| Crystal | Space group | Case | expt. | Method | Cell volume per atom [Å3/atom] |
|---|---|---|---|---|---|
| TiPdGe (titanium palladium germanide) | P-62m, No. 189 | - | volume = 15.52 Å³/atom (293 K, diffraction) | PET-OMat-S (machine-learned potential) | 15.9 |
| YAg intermetallic | P63/mmc, No. 194 | - | YAg (Pm-3m): volume = 23.52 Å³/atom (diffraction) | LDA | 24.9 |
| C49 HfSi2 | Cmcm | +1.5% biaxial strain in the (010) plane | unstrained HfSi2 (Cmcm): volume = 16.23 Å³/atom (diffraction) | HSE06 | 16.5 |
| LuInS2 (lutetium indium sulfide) | R3m, No. 160 | - | - | r2SCAN | 24.7 |